Simulation summary

AuNa$_{4}$Pb$_{4}$Pd$_{3}$ (space group C222, orthorhombic) by PET-OMat-S (machine-learned potential) -> shear modulus (Hill average) 13.81 GPa, Young's modulus (Hill average) 37.39 GPa, highest zone-centre vibration of the computed cell 177.9 cm⁻¹, energy of mixing from NaAuPb and NaPdPb in the Fmmm structure -1.870 meV/atom
CGeRe$_{2}$Y (space group Cmcm, orthorhombic) by rev-vdW-DF2 -> formation energy -0.2 eV per atom
ε-Hf$_{3}$N$_{2}$ by PBE -> volume 14 Å³ per atom
CuSiO3 (space group Cm) by PBEsol -> formation energy -1.7 eV per atom
IrPtO4 (space group Cmmm), (100) surface, 9.7 Å film by MACE-MPA-0 (machine-learned potential) -> surface energy 0.9 J/m²
HfSn4S10 (space group C2/m), sheet, 2 layers by PBE+D3(BJ) (remark: doubtful: the k-mesh, or the interpolation on it, may be too coarse) -> ionization energy 6.7 eV
Ge$_{2}$HSn$_{2}$, two-dimensional (2D) nanosheet, H → Cl in the outermost H layer by PBEsol -> work function 6.1 eV
Ba$_{3}$I$_{4}$O$_{2}$Sr (space group Cm, monoclinic) by HSE06@PBE -> calculated band gap 4.4 eV
CdSSeZn (space group Pmc2$_{1}$, orthorhombic), neutral S on the Se site, supercell size: 32 atoms by PBEsol -> mean outward shift of the defect site's first shell of neighbours -0.090 Å, largest shift of a host atom 0.104 Å
Li$_{2}$MgMn$_{3}$O$_{8}$ (space group R-3m, rhombohedral), neutral vacant Li site, supercell size: 28 atoms by PBE -> net spin moment of the cell 17 μB, largest spin moment on one atom 2.834 μB
C$_{2}$NbTa (space group R-3m, rhombohedral) by PBEsol -> lattice constant a 3.144 Å, lattice constant c 15.40 Å
AlBSb2 (space group P-4m2), Ge substituting for B, 1 in 8 by SCAN (remark: doubtful: it includes the strain energy of another functional's geometry) -> substitution energy -0.7 eV
Ni$_{3}$Sn (space group Pmmn, orthorhombic), (1 0 0)-oriented surface, 4.3 Å slab by PBE -> density of states within about 0.2 eV of the Fermi level 1.548 states/eV per atom
zinc-blende GaSb, (1 1 0)-oriented surface, 10.8 Å slab by PBE (remark: doubtful: it includes the strain energy of another functional's geometry) -> surface energy 0.5 J/m²
PtS$_{2}$ (space group P-3m1, trigonal), two-dimensional (2D) nanosheet, 3-layer stack by PBE+D3(BJ) -> cleavage energy 0.6 J/m²
Ge$_{2}$O$_{6}$Ti (space group C2, monoclinic) by MACE-MPA-0 (machine-learned potential) -> volume 16 Å³ per atom
AuAg2 (space group Cm), neutral Ag vacancy (site 2 of 8), 36-atom cell by r2SCAN+D3(BJ) (remark: doubtful) -> density of states within about 0.4 eV of the Fermi level 0.239 states/eV per atom
Y3ScCu4 (space group Im-3m) by r2SCAN+D3(BJ) -> density of states within about 0.4 eV of the Fermi level 0.632 states/eV per atom
hexagonal O$_{3}$W (space group P6/mmm, hexagonal) by r2SCAN -> calculated band gap 1.0 eV; vs observed: O3W (hexagonal, P6/mmm): band gap 2.74 eV (nanostructure, UV-vis diffuse reflectance)
In$_{2}$N$_{5}$Sc$_{2}$Y (space group R-3m, rhombohedral) by PBEsol -> lattice constant a 3.293 Å, lattice constant c 39.29 Å
AlGa$_{3}$Ti$_{4}$ (space group Pmmm, orthorhombic), Sn atom occupying a Ga lattice site (site 1 of 3), 1 out of 12 by PBEsol -> lattice constant a 2.790 Å, lattice constant b 5.569 Å, lattice constant c 7.961 Å, mean distance from the doped site to its 12 nearest neighbours 2.846 Å, change in volume per atom 1.409 %
O$_{6}$Sn$_{5}$Zn (space group Pm, monoclinic) by r2SCAN+D3(BJ) -> lattice constant a 6.059 Å, lattice constant b 3.842 Å, lattice constant c 8.929 Å, density 6.060 g/cm³, mean distance to the nearest neighbour 2.131 Å, β of the conventional cell 95.64 °
EuTe (space group Fm-3m, cubic) by revPBE -> magnetic moment 3.5 μB per atom
GeIrPtSi (space group Pmc2$_{1}$, orthorhombic), (0 1 0)-oriented surface, 18.2 Å slab by optB86b-vdW -> work function 5.0 eV
hexagonal Si$_{3}$Ti$_{5}$ by rSCAN -> density of states within about 0.4 eV of the Fermi level 0.642 states/eV per atom
In$_{2}$N$_{5}$Sc$_{3}$ (space group C2/m, monoclinic), Pb atom occupying a Sc lattice site (site 1 of 2), 1 out of 9 by SCAN -> largest spin moment on one atom 0.184 μB
anatase (O$_{2}$Ti), (1 1 0)-oriented surface, 6.7 Å slab by PBE -> electron affinity 4.3 eV; vs observed: O2Ti (anatase, I41/amd): electron affinity 4.1 eV (conduction band minimum relative to vacuum)
P (space group Cmce, orthorhombic), neutral vacancy, supercell size: 24 atoms by PBE+D3(BJ) -> mean outward shift of the defect site's first shell of neighbours -0.264 Å, largest shift of a host atom 0.817 Å
HgMgS$_{2}$ (space group R3m, rhombohedral), (11-20)-oriented surface, 6.2 Å slab by HSE06@PBE -> calculated smallest direct gap 2.717 eV
Ge$_{2}$NiPt (space group P2$_{1}$/m, monoclinic), (0 1 0)-oriented surface, 3.6 Å slab by PET-OMat-S (machine-learned potential) -> surface energy 0.8 J/m²
CuHf$_{2}$LiSe$_{5}$ (space group Cmcm, orthorhombic) by PBE -> formation energy -1.1 eV per atom
beta-N$_{4}$Si$_{3}$, (0001)-oriented surface, 7.3 Å slab by LDA -> calculated band gap 1.9 eV; vs observed: bulk N4Si3 (amorphous): band gap 5.0 eV (298 K)